{"formula": "SnPtS3Se", "sg": "P3m1, #156", "case": "+0.8% biaxial strain in the (0001) plane", "xc": "PBE+D3(BJ)", "computed band-gap energy [eV]": 0.50}
{"formula": "Ge2SeTe", "sg": "Cm", "case": "+1% biaxial strain in the (010) plane", "xc": "PBE0@PBE", "computed band-gap energy [eV]": 1.31}
{"formula": "Y2OTe2", "sg": "P-6m2, #187", "case": "+2% uniaxial strain along [0001]", "xc": "GW (G0W0 from PBE)", "computed band-gap energy [eV]": 1.07}
{"formula": "GeTiO4", "sg": "Cmmm, #65", "xc": "DFT (LDA)", "computed band-gap energy [eV]": 1.22}
{"formula": "In3Ga2AlAs6", "sg": "C222, #21", "xc": "DFT (LDA)", "computed band-gap energy [eV]": 0.00}
{"formula": "TiTaO4", "sg": "I-4m2", "case": "+3% uniaxial strain along [100], other dimensions held", "xc": "DFT-PBE", "computed band-gap energy [eV]": 0.00}
{"formula": "ilmenite lithium metaniobate", "case": "at 12 GPa", "xc": "GW (G0W0 from PBE)", "computed band-gap energy [eV]": 5.56, "measured": "LiNbO3 (trigonal, R3c) at ambient pressure: band gap = 4.2 eV (single crystal)"}
{"formula": "rutile SnO2", "sg": "P42/mnm", "case": "started as Pnnm", "xc": "DFT-PBE", "computed band-gap energy [eV]": 0.68, "measured": "band gap = 3.8 eV (rutile, powder, UV-vis-NIR diffuse reflectance)"}
{"formula": "InGa2BN4", "sg": "Pm, #6", "xc": "HSE06@PBE", "computed band-gap energy [eV]": 2.32}
{"formula": "Ru2GeSi", "sg": "P2_1, #4", "case": "on the lattice of Ni2GeSi", "xc": "HSEsol", "remark": "doubtful: the step to a band edge, which was taken from another method's bands, may not hold here", "computed band-gap energy [eV]": 0.46, "measured": "unstrained RuSi0.5Ge0.5 (alloy, P213): band gap = 0.2 eV (electrical transport)"}
{"formula": "Ru5Co2MnNi2", "sg": "P4/mmm, #123", "case": "on the lattice of Fe5Co2MnNi2", "xc": "DFT-PBEsol", "computed band-gap energy [eV]": 0.00}
{"formula": "SiCO4", "sg": "P2, #3", "case": "+1.5% biaxial strain in the (001) plane", "xc": "HSE06@PBE", "computed band-gap energy [eV]": 8.49}
{"formula": "Mo7CrN8", "sg": "P3m1, #156", "case": "+3.6% biaxial strain in the (0001) plane, other dimensions held", "xc": "BLYP", "computed band-gap energy [eV]": 0.00}
{"formula": "sinoite (disilicon dinitride oxide)", "case": "-3% biaxial strain in the (001) plane, other dimensions held", "xc": "HSE06@PBE", "computed band-gap energy [eV]": 7.13}
{"formula": "SiGe3", "sg": "P-4m2", "xc": "DFT-PBEsol", "computed band-gap energy [eV]": 0.22}
{"formula": "ScHf2TaO8", "sg": "I-4, #82", "case": "+3% biaxial strain in the (001) plane, other dimensions held", "xc": "DFT-PBEsol", "computed band-gap energy [eV]": 3.59}